crystal & symmetry & functional & result & measured \\
\hline
CsMnZrAsS$_{2}$ & Cmcm & r2SCAN+rVV10 & net moment 0.00 μB per atom & - \\
NiPdF$_{6}$ & R$\bar{3}$ & r2SCAN+U & energy of formation -1.80 eV per atom & - \\
Nb5Ga4 & P63/mcm & GGA-PBE & volume 16.8 Å³ per atom & volume = 16.60 Å³/atom (diffraction) \\
Ta2BTe2 & P-3m1 & r2SCAN+rVV10 & energy of formation -0.56 eV per atom & - \\
Sr$_{2}$CoGaO$_{5}$ & Cc & r²SCAN & largest atomic moment 2.72 μB; magnetisation 0.00 T; lead of parallel spins over the best other order -92 meV per magnetic atom & - \\
BaGa$_{2}$Se$_{4}$ & Cccm & GGA-PBE & volume 30.1 Å³ per atom & - \\
orthorhombic sodium manganese dioxide & - & r²SCAN & volume 10.7 Å³ per atom & volume = 10.84 Å³/atom (diffraction) \\
ScCrFeSi2 & Cmme & r²SCAN & volume 14.9 Å³ per atom & - \\
Pd$_{3}$Sn$_{7}$Sb$_{2}$ & P$\bar{3}$m1 & r²SCAN & bulk modulus 74 GPa & - \\
CsCl-type uranium arsenide & - & r²SCAN & net moment 1.49 μB per atom & - \\
Ba$_{2}$NiSnO$_{6}$ & Fm$\bar{3}$m & r²SCAN & net moment 0.00 μB per atom & - \\
rhombohedral antimony triiodide & R$\bar{3}$ & HSE06 & calculated least direct gap 2.61 eV & band gap = 2.2 eV \\
Hg3CdO4 & C2/m & r2SCAN+rVV10 & net moment 0.00 μB per atom & - \\
BaTcTeO$_{6}$ & P2/c & r²SCAN & volume 15.7 Å³ per atom & - \\
NaTlS2 & R-3m & HSE06 & calculated least direct gap 1.72 eV & - \\
RaCa$_{2}$Bi$_{2}$ & P$\bar{3}$m1 & r2SCAN with spin-orbit coupling & band gap with spin-orbit coupling in r2SCAN 1.16 eV & - \\
Rb$_{5}$Ca$_{2}$Y$_{5}$Se$_{12}$ & Pm & r2SCAN+rVV10 & energy of formation -2.06 eV per atom & - \\
tetragonal Ba2CuTeO6 & I4/m & GGA-PBE & largest atomic moment 0.52 μB; magnetisation 0.00 T; lead of parallel spins over the best other order -23 meV per magnetic atom & - \\
GdPd$_{2}$Pb & Fm$\bar{3}$m & r²SCAN & shear modulus 17 GPa; Young's modulus 49 GPa & - \\
CsCrCl$_{3}$ (cesium chromium trichloride) & C2/c & r²SCAN & energy of formation -1.82 eV per atom & - \\
WIr$_{3}$ & Pm$\bar{3}$m & r²SCAN & bulk modulus 377 GPa & - \\
KLaO2 & Fd-3m & HSE06 & calculated band gap 4.75 eV & - \\
CuGa$_{2}$PN$_{4}$ & I$\bar{4}$ & r²SCAN & energy of formation -0.43 eV per atom & - \\
MgNiH$_{6}$ & P4$_{2}$/mmc & r²SCAN & net moment 0.00 μB per atom & - \\
BeZrF$_{6}$ & Fm$\bar{3}$m & GGA-PBE & volume 13.6 Å³ per atom & - \\
SrMnHf2O6 & Pmc21 & r2SCAN+U & energy of formation -3.39 eV per atom & - \\
LuSc3O6 & R3 & HSE06 & energy of formation -3.67 eV per atom & - \\
AsI3 & R-3 & rev-vdW-DF2 & density 5.13 g/cm³ & density = 4.73 g/cm³ (hexagonal, 298 K) \\
LiFe2N2 & P-4m2 & r²SCAN & largest atomic moment 3.30 μB; magnetisation 0.00 T & - \\
LiNi$_{2}$Ga$_{4}$ & P4/mmm & r²SCAN & energy of formation -0.37 eV per atom & - \\
Li$_{3}$NiGa$_{2}$ & P3m1 & r²SCAN & density 4.69 g/cm³; energy above competing phases 42 meV/atom; cohesive energy 2.80 eV/atom; states at Fermi level 0.28 per eV per atom & - \\
MgPt$_{4}$Cd$_{2}$Zn & P4/mmm & r²SCAN & volume 15.8 Å³ per atom & - \\